Calculated properties

| Crystal | Space group | Theory | Remark | Result | experimental value |
|---|---|---|---|---|---|
| tungsten dioxide | I4/m, #87 | HSE06 | - | theoretical direct gap E_g^dir 1.72 eV | - |
| CsDySe₂ | R3̄m, #166 | HSE06 | 4f levels left out | theoretical direct gap E_g^dir 3.37 eV; theoretical band gap in the presence of spin-orbit coupling 2.40 eV | - |
| hafnium titanate | P2₁/c, #14 | HSE06 | - | theoretical direct gap E_g^dir 4.56 eV | - |
| Be₄MoN₄ | P6₃mc, #186 | HSE06 | - | theoretical direct gap E_g^dir 2.42 eV; theoretical band gap in the presence of spin-orbit coupling 2.15 eV | - |
| Ca₃(BO₃)As | P6₃/mmc, #194 | HSE06 | - | theoretical direct gap E_g^dir 3.06 eV | - |
| Sc₂GaAlO₆ | R3m, #160 | HSE06+D3 | - | theoretical direct gap E_g^dir 5.24 eV; theoretical band gap in the presence of spin-orbit coupling 5.24 eV; density ρ 4.49 g cm⁻³; ΔE vs. competing phases 49 meV per atom | - |
| MgBe₃S₄ | Pmn2₁, #31 | HSE06 | - | theoretical direct gap E_g^dir 5.12 eV; density ρ 2.31 g cm⁻³; ΔE vs. competing phases 53 meV per atom | - |
| potassium bismuth sulfide | C2/m, #12 | r2SCAN | - | theoretical direct gap E_g^dir 1.43 eV | KBiS2 (alloy, Fm-3m): band gap 1.23 eV (diffuse reflectance) |
| Ge₂SiO₆ | P4₂/mnm, #136 | HSE06 | - | theoretical direct gap E_g^dir 4.82 eV; theoretical band gap in the presence of spin-orbit coupling 4.82 eV; density ρ 5.68 g cm⁻³; ΔE vs. competing phases 74 meV per atom | - |
| CaB2O2(OH)4 | C2/c | r2SCAN | - | theoretical direct gap E_g^dir 6.53 eV | - |
| Na₂ZnSiSe₄ | P4/nbm, #125 | HSE06 | - | theoretical direct gap E_g^dir 2.73 eV | - |
| Ca₃SiO | P6₃/mmc, #194 | HSE06 | - | theoretical direct gap E_g^dir 1.30 eV; density ρ 2.57 g cm⁻³; ΔE vs. competing phases 57 meV per atom | Ca3SiO (Pnma): band gap 0.87 eV (powder, diffuse reflectance) |
| Cs₄Li₃MgSbTe₃ | C2/m, #12 | r2SCAN+rVV10 | - | theoretical direct gap E_g^dir 1.96 eV | - |
| K₂₇Li₅Si₃₂ | P1, #1 | HSE06 | - | theoretical direct gap E_g^dir 2.27 eV; density ρ 1.70 g cm⁻³; ΔE vs. competing phases 9 meV per atom | - |
| CsHTe | Pnna, #52 | HSE06 | - | theoretical direct gap E_g^dir 3.11 eV; theoretical band gap in the presence of spin-orbit coupling 3.02 eV; density ρ 4.14 g cm⁻³; ΔE vs. competing phases 40 meV per atom | - |
| SrAl2C2 | Fddd | HSE06 | - | theoretical direct gap E_g^dir 1.86 eV; theoretical band gap in the presence of spin-orbit coupling 1.64 eV | - |
| LiZn₂BS₄ | Pmc2₁, #26 | HSE06 | - | theoretical direct gap E_g^dir 4.33 eV; density ρ 3.29 g cm⁻³; ΔE vs. competing phases 16 meV per atom | - |
| (AsH₃)(H₂S)₃(As₄S₄)₄ | P1, #1 | HSE06 | - | theoretical direct gap E_g^dir 2.77 eV | - |
| BiScO₄ | I4₁md, #109 | r2SCAN+rVV10 | - | theoretical direct gap E_g^dir 0.44 eV | - |
| lithium strontium aluminum fluoride (LiSAF) | - | HSE06 | - | theoretical direct gap E_g^dir 9.79 eV | optical gap 10.4 eV (optical absorption edge) |
| silicon dioxide | R3̄m, #166 | HSE06 | - | theoretical direct gap E_g^dir 7.11 eV | SiO2 (P42/mnm): optical gap 8.75 eV (single crystal, 290 K, optical absorption threshold) |
| calcium metaplumbate | R3c, #161 | HSE06 | - | theoretical direct gap E_g^dir 1.86 eV; theoretical band gap in the presence of spin-orbit coupling 1.85 eV; density ρ 7.00 g cm⁻³; ΔE vs. competing phases 31 meV per atom | - |
| CaCuSF | P4/nmm, #129 | HSE06 | - | theoretical direct gap E_g^dir 2.90 eV | - |
| Cs₃WAsSe₃ | Pnma, #62 | HSE06 | - | theoretical direct gap E_g^dir 2.13 eV; theoretical band gap in the presence of spin-orbit coupling 2.03 eV | - |
| Sm2Ti3O9 | P-3c1 | HSE06 | 4f levels left out | theoretical direct gap E_g^dir 3.94 eV | - |
| ZnBeF4 | P3121 | HSE06 | - | theoretical direct gap E_g^dir 8.07 eV | - |
| LiLa2MoO6 | P21/c | r2SCAN+U | - | theoretical direct gap E_g^dir 1.33 eV | - |
| KBa₄SiS₄ | Pban, #50 | HSE06 | - | theoretical direct gap E_g^dir 1.64 eV; theoretical band gap in the presence of spin-orbit coupling 1.18 eV | - |
| MgSbF₅ | P2₁/c, #14 | HSE06 | - | theoretical direct gap E_g^dir 5.60 eV | - |
| BaCuO2 | Cmcm | r2SCAN+U | - | theoretical direct gap E_g^dir 1.64 eV; theoretical band gap in the presence of spin-orbit coupling 1.60 eV | - |
| Rb₂ZnO₂ | Ibam, #72 | HSE06 | - | theoretical direct gap E_g^dir 3.58 eV; theoretical band gap in the presence of spin-orbit coupling 3.57 eV | - |
| magnesium silicon phosphide | Pna2₁, #33 | HSE06 | - | theoretical direct gap E_g^dir 2.67 eV; density ρ 2.27 g cm⁻³; ΔE vs. competing phases -66 meV per atom | MgSiP2 (chalcopyrite, I-42d): band gap 2.03 eV, density 2.3 g/cm³ (298 K, X-ray) |